Compound & Space group & Method & Atomic volume [A^3/atom] & measured \\
\hline
Ba2FeNbO6 & P-3m1 & r2SCAN+U & 13.8 & - \\
orthorhombic Ba$_{12}$Au$_5$In & Immm & r2SCAN & 41.9 & - \\
tetragonal MgZr$_2$Cu & P4mm & r2SCAN & 19.9 & - \\
tetragonal Ca$_2$IrPtN & P4/mmm & r2SCAN & 18.6 & - \\
monoclinic La$_2$TmInO$_6$ & P2$_1$/c & r2SCAN & 14.4 & - \\
tetragonal ordered Mg$_{0.5}$Zn$_{0.5}$Ag & P4/mmm & r2SCAN & 16.6 & Mg0.5Zn0.5Ag (Fm-3m): volume 16.78 Å³/atom (diffraction) \\
monoclinic TlUCl$_6$ & C2/m & r2SCAN+rVV10 & 29.7 & - \\
orthorhombic Cs$_3$Sn$_2$Br$_3$Cl$_4$ & Immm & r2SCAN+rVV10 & 38.0 & - \\
orthorhombic Sr$_5$Ga$_2$F$_{16}$ & Ccce & r2SCAN & 14.7 & - \\
orthorhombic PdS$_2$ & Pnnm & r2SCAN & 17.8 & PdS2 (Pbca): volume 18.99 Å³/atom (diffraction) \\
tetragonal Cu$_2$RuO$_5$ & P4mm & r2SCAN+rVV10 & 17.6 & - \\
CaAg3F12 & R-3c & r2SCAN & 16.6 & - \\
tetragonal SrPd$_2$Zn$_2$ & I4/mmm & r2SCAN & 19.7 & - \\
MgSO3 & Pnma & r2SCAN & 12.7 & - \\
Nb2Pd8Ge & Immm & r2SCAN & 15.7 & - \\
orthorhombic La$_2$Ni$_3$Ga$_2$ & Cmcm & r2SCAN & 18.6 & - \\
CaCo3Si2 & Imma & r2SCAN & 13.6 & - \\
monoclinic Ta$_3$VMo & C2/m & r2SCAN & 16.8 & - \\
tetragonal CrMnCo$_2$ & P4/mmm & r2SCAN & 11.9 & - \\
BaAl4Te7 & Pc & r2SCAN+rVV10 & 33.6 & - \\
Sc3CoAu & Fmmm & r2SCAN & 19.1 & - \\
TlMn3I8 & R-3m & r2SCAN+U+rVV10 & 36.0 & - \\
double perovskite Sr$_2$LuIrO$_6$ & - & r2SCAN & 13.4 & - \\
hexagonal HfZrBiP & P6$_3$mc & r2SCAN & 21.6 & - \\